DFT results

| Compound | Symmetry | System | Functional | Remark | Cell volume per atom [Å3/atom] | lab value |
|---|---|---|---|---|---|---|
| Ca6Bi2O | No. 225 | - | PET-OMat-S (machine-learned potential) | - | 28.0 | - |
| CoRh | No. 62 | - | MS-B86bl | - | 12.4 | - |
| NiCu4Al2 | No. 166 | - | SevenNet-l3i5 (machine-learned potential) | - | 12.6 | - |
| B-Ta2O5 | C2/c | +1.5% biaxial strain in the (001) plane | r2SCAN | - | 12.2 | unstrained Ta2O5 (Pmmm): volume = 12.73 Å³/atom (diffraction) |
| Mg5Zr3 | I4/mmm | -1.5% biaxial strain in the (001) plane | EAM (force field) | - | 21.1 | - |
| Mn2Fe5Pd3 | P2/m | - | r2SCAN | doubtful | 13.6 | - |
| ordered Ge0.6Sn0.4Se | No. 139 | - | r2SCAN | - | 24.9 | - |
| famatinite (Cu3SbS4) | - | uniaxial [001] strain of +0.5% | PET-OMAD-S (machine-learned potential) | - | 19.0 | unstrained Cu3SbS4 (I-42m): volume = 19.49 Å³/atom (diffraction) |
| MgMnCoPt | P42/mmc | - | r2SCAN | doubtful | 14.3 | - |
| Mg3Hg4Se2Te5 | No. 160 | uniaxial [0001] strain of -1.6% | r2SCAN | - | 32.4 | - |
| AgBC4N4 | P-43m | +1.6% uniaxial strain along [001] | MACE-MPA-0 (machine-learned potential) | - | 18.6 | - |
| In3Al2BP6 | No. 156 | pressure: 3 GPa | r2SCAN | - | 20.9 | - |